DFT results

[r²SCAN] TiVMoZn (space group No. 99): worst-axis ρ0λ = 24.0 ×10⁻¹⁶ Ω m²
[HSE] kappa-Al2O3: theoretical band-gap energy = 7.00 eV [measured: Al2O3 (phase not stated): band gap = 8.8 eV (approximate)]
[GW (G0W0 from r2SCAN)] MgIn2O4 (space group No. 91): theoretical band-gap energy = 3.60 eV
[r²SCAN] θ-CuAl2 (space group I4/mcm): electric field gradient Vzz at Cu = -3.05 ×10²¹ V/m², copper electric field gradient (EFG) asymmetry parameter = 0.00, magnitude of the Cu quadrupole coupling constant = 16.2 MHz, Cu NQR frequency ν_NQR (highest line) = 8.11 MHz, electric field gradient Vzz at Al = -0.84 ×10²¹ V/m², aluminum electric field gradient (EFG) asymmetry parameter = 0.20 [measured: field gradient asymmetry = 0.413 (for Al, at room temperature, by nuclear magnetic resonance, on a polycrystal)]
[r²SCAN] Y2PtGa (space group No. 123): volume per atom = 21.9 Å³ per atom
[r2SCAN+rVV10] CH8N4O4S (space group P-1): ΔHf = -0.68 eV/atom
[r2SCAN+rVV10] KDy(C2O4)(SO4)·H2O (space group No. 14): electric field gradient Vzz at K = -1.71 ×10²¹ V/m², potassium electric field gradient (EFG) asymmetry parameter = 0.28, magnitude of the K quadrupole coupling constant = 2.49 MHz, K NQR frequency ν_NQR (highest line) = 1.26 MHz, electric field gradient Vzz at S = -1.45 ×10²¹ V/m², sulfur electric field gradient (EFG) asymmetry parameter = 0.72
[r2SCAN+rVV10] Mg2In2S5 (space group R3m): CBM effective mass = 0.27 m_0
[r²SCAN] CePd2Sn2 (space group No. 11): average QTAIM atomic volume of Ce = 22.9 Å³, average QTAIM atomic volume of Pd = 22.4 Å³, average QTAIM atomic volume of Sn = 22.4 Å³
[r2SCAN+rVV10] K2AgSb (space group No. 63): volume per atom = 33.3 Å³ per atom [measured: K2AgSb (C2221): volume = 33.97 Å³/atom (diffraction)]
[r²SCAN] olivine-type Er2ZnS4 (remark: 4f levels left out): band gap pressure coefficient = -24.9 meV/GPa, theoretical hydrostatic deformation potential of the gap (dE_g/dlnV) = 1.84 eV, theoretical rate of change of the minimum vertical gap with the natural logarithm of volume = 1.84 eV, K = 73.8 GPa
[r²SCAN] Ti6CuSn2 (space group P-62m): tin 5p occupation number per atom = 3.2, band center ε_5p − EF of occupied Sn states = -2.94 eV
[r²SCAN] TiRhPdGa (space group No. 119): reflectance dip wavelength = 480 nm, reflectance at the dip = 50 %
[r²SCAN] CsRbPdF4 (space group No. 47): ΔHf = -2.38 eV/atom
[r²SCAN] Zr3CoNiPtAl3 (space group No. 174): bulk modulus B0 = 152 GPa
[r2SCAN+U+rVV10] K2MnBr5 (space group No. 107): effective mass of conduction electrons within the a–b plane = 1.1 m_0, me*[001] = 21 m_0